[PBEsol] L21 Co₂MnGe: calculated band gap = 0.00 eV [measured: band gap = 0 eV (L21 Heusler, metallic, no gap)]
[PBE] ordered Sn₀.₁Si₀.₄Ge₀.₅ in Cm, (010) in-plane biaxial strain of +2.4%: calculated band gap = 0.00 eV
[LDA] ordered CuS₀.₅Se₀.₅ in P3m1, uniaxial [112̄0] strain of -1.5%, laterally clamped: calculated band gap = 0.00 eV
[LDA] ordered CuGa₀.₅Al₀.₅Se₂ in I4̄: calculated band gap = 0.41 eV [measured: CuGa0.5Al0.5Se2 (alloy): band gap = 2.21 eV (single crystal, 10 K, from A exciton series, wavelength-modulated reflectivity)]
[PBE+D3(BJ)] HfPtS4 in P2/m, +1% uniaxial strain along [100]: calculated band gap = 0.69 eV
[optB88-vdW] Mg₂ZnO₃ in P3̄m1, (112̄0) in-plane biaxial strain of +0.5%: calculated band gap = 2.98 eV
[GW (G₀W₀@PBE)] alpha-cesium lead iodide in Pm3̄m: calculated band gap = 2.07 eV
[LAK] zirconia in P4₂/nmc, (001) in-plane biaxial strain of -0.8%: calculated band gap = 4.76 eV [measured: unstrained ZrO2 (tetragonal, P42/nmc): band gap = 5.8 eV]
[PBEsol] Co2Au in I4/mmm: calculated band gap = 0.00 eV
[PBE] BaTaO3 in Pm-3m, -3% biaxial strain in the (001) plane: calculated band gap = 0.00 eV
[HSE06] ordered Sb₂S₁.₅Te₁.₅ in C2/m (remark: doubtful: the step to a band edge, which was taken from another method's bands, may not hold here): calculated band gap = 0.00 eV
[LDA] AuZr₂ in I4/mmm: calculated band gap = 0.00 eV
[PBEsol] hafnium nitride in Fm3̄m, cell parameters taken from TiN: calculated band gap = 0.00 eV
[GW (G₀W₀@PBE)] ordered In₀.₇₅Ga₀.₂₅P in Pmm2, (001) in-plane biaxial strain of +3%: calculated band gap = 1.04 eV [measured: In0.75Ga0.25P (P63mc): band gap = 1.6 eV (nanostructure, 10 K, photoluminescence assigned to band-to-band emission)]
[PBE] RuNi in C2/m: calculated band gap = 0.00 eV
[r2SCAN] La₂HfN₂Se₂ in P6̄m2: calculated band gap = 0.27 eV